Simulation summary

At the r²SCAN+rVV10 level, Ruddlesden-Popper Sr5Ti4O13 ((001) film at -3% biaxial strain, space group Ccce, the ideal Ruddlesden-Popper cell's axes a ≤ b) (remark: not checked against measurements) shows a cell length a of 3.776 angstrom, a lattice constant b of 3.776 angstrom, a unit-cell dimension c of 36.814 angstrom, a formula-unit volume of 262.45 Å^3 and an average cation–anion–cation bond angle between linked octahedra of 168.9 °.
According to LDA, layered hexagonal (held flat) AlN with Mg on 12.5% of the cation sites and Si on 12.5% of the cation sites (stress-free, one quasi-random Al36Mg6Si6N48 cell) (remark: not checked against measurements) has an a-axis lattice parameter of 3.288 angstrom and a cell length c of 4.103 angstrom.
According to r²SCAN, Na2Li5Sn4 in R-3m has a unit-cell parameter a referred to hexagonal axes of 4.925 angstrom and a c_hex of 73.004 angstrom.
According to LDA, Sc-substituted polar orthorhombic HfO2 with Sc on 6.25% of cation sites and 1.56% of the O sites vacant to compensate it ((111) film at +2% biaxial strain, one quasi-random Hf30Sc2O63 cell) (remark: not checked against measurements) has an a-axis lattice parameter of 5.214 angstrom, a b of 5.013 angstrom and a cell length c of 5.047 angstrom.
At the RPBE level, Rh2As in Fm-3m shows an a-axis length of 5.773 angstrom. As measured, it has a = 5.674 Å (α, anti-CaF2 type (C1)).
According to r²SCAN, Pca2_1 ZrO2:(Al,Y) with 6.25% Al and 6.25% Y on the cation sublattice and 3.12% charge-compensating V_O on the O sublattice (stress-free, one quasi-random Zr28Al2Y2O62 cell) (remark: not checked against measurements; a more distorted form of the stress-free polar phase is lower) has an a-axis lattice parameter of 5.296 angstrom, a b of 5.082 angstrom and a cell length c of 5.102 angstrom.
According to PBEsol, layered hexagonal GaN with Ge donors on 6.25% of the cation sublattice and compensating metal-site vacancies on 2.08% of it, flat layers imposed (stress-free, one quasi-random Ga44Ge3N48 cell) (remark: not checked against measurements) has an a-axis lattice parameter of 3.300 angstrom and a cell length c of 4.725 angstrom.
At the r²SCAN+rVV10 level, w-Al0.917Gd0.083N with a 180° domain wall on (10-10) (the zigzag inversion boundary IDB*, one random arrangement of 216 sites) shows a unit-cell parameter a in the single-domain state of 3.165 angstrom and a c-axis lattice constant of the single-domain state of 5.048 angstrom.
At the RPBE level, alpha-titanium silicon carbide shows an a-axis length of 3.0913 angstrom and a cell length c of 17.8422 angstrom. Experiment gives it a = 3.067, c = 17.671 Å (312 MAX phase).
At the r²SCAN+rVV10 level, polar o-HfO2 co-doped on the cation sublattice with La (6.25%) and Ta (6.25%) ((001) film at +2% biaxial strain, one quasi-random Hf28La2Ta2O64 cell) (remark: not checked against measurements) shows an a-axis lattice parameter of 5.360 angstrom, a b of 5.159 angstrom and a cell length c of 5.022 angstrom.
According to LDA, zinc-blende GaN co-doped with 4.17% Be on the cation sublattice and 4.17% O on the anion sublattice (stress-free, one quasi-random Ga46Be2N46O2 cell) (remark: not checked against measurements) has an a-axis lattice parameter of 4.437 angstrom.
According to HSE06, Pca21-phase HfO2 with silicon on 6.25% of its cation sites and charge-uncompensated vacancies on 3.12% of its O sites (stress-free, one quasi-random Hf30Si2O62 cell) (remark: not checked against measurements) has an a-axis lattice parameter of 5.252 angstrom, a b of 4.994 angstrom and a cell length c of 5.004 angstrom.
At the r²SCAN+rVV10 level, the planar-constrained layered hexagonal phase of AlN with 4.17% of the cations replaced by Hf and 4.17% of the anions by C (stress-free, one quasi-random Al46Hf2C2N46 cell) (remark: not checked against measurements) shows an a-axis lattice parameter of 3.312 angstrom and a cell length c of 4.188 angstrom.
According to r²SCAN, CaBe2Ge2-type Pt2SrAs2 has an a-axis length of 4.501 angstrom and a cell length c of 9.880 angstrom.
According to r²SCAN, Ca-Ge codoped zincblende AlN with 12.5% and 12.5% of the cations replaced, respectively (stress-free, one quasi-random Al36Ca6Ge6N48 cell) (remark: not checked against measurements) has an a-axis lattice parameter of 4.483 angstrom.
At the r²SCAN level, Cu2CaSi2 in I4/mmm, #139 shows an a-axis length of 4.0353 angstrom and a cell length c of 9.8507 angstrom. As measured, it has a = 4.04, c = 10 Å (ThCr2Si2 type).
According to PBEsol, Al0.75Sc0.25N (wurtzite), La content 16.7% of cation sites (stress-free, one quasi-random Al28Sc12La8N48 cell) (remark: not checked against measurements) has an a-axis lattice parameter of 3.367 angstrom and a cell length c of 5.181 angstrom.
According to RPBE, T1-pentamolybdenum trisilicide has an a-axis length of 9.7244 angstrom and a cell length c of 4.9428 angstrom. As measured, it has a = 9.642, c = 4.909 Å.
At the r²SCAN+rVV10 level, GaN:Li,Zr (2.08 and 4.17 cat%, respectively), layered hexagonal structure with the layers fixed flat (stress-free, one quasi-random Ga45Zr2LiN48 cell) (remark: not checked against measurements) shows an a-axis lattice parameter of 3.320 angstrom and a cell length c of 4.706 angstrom.
According to LDA, wurtzite AlN with Mg on 25% of the cation sites and Zr on 25% of the cation sites, with the dopants filling adjacent basal planes in turn (stress-free, Al24Mg12Zr12N48 cell) (remark: not checked against measurements) has an a-axis lattice parameter of 3.250 angstrom and a cell length c of 5.204 angstrom.
At the r²SCAN level, Ni3Sn in Pmmn (with the a axis shorter than b) shows an a-axis length of 4.2245 angstrom, a lattice constant b of 5.2791 angstrom and a cell length c of 4.4954 angstrom.
At the r²SCAN+rVV10 level, layered hexagonal (held flat) ZnO with uncompensated vacancies on 2.08% of the O sites (stress-free, Zn48O47 cell) (remark: not checked against measurements) shows an a-axis lattice parameter of 3.400 angstrom and a cell length c of 4.453 angstrom.
At the r²SCAN+rVV10 level, wurtzite AlN with Mg on 25% of the cation sites and Ta on 12.5% of the cation sites ((0001) film at +1% biaxial strain, one quasi-random Al30Mg12Ta6N48 cell) (remark: not checked against measurements) shows an a-axis lattice parameter of 3.250 angstrom and a cell length c of 4.999 angstrom.
According to LDA, GaN (wurtzite), Gd content 33.3% of cation sites ((0001) film at +2% biaxial strain, one quasi-random Ga32Gd16N48 cell) (remark: not checked against measurements) has an a-axis lattice parameter of 3.441 angstrom and a cell length c of 5.186 angstrom.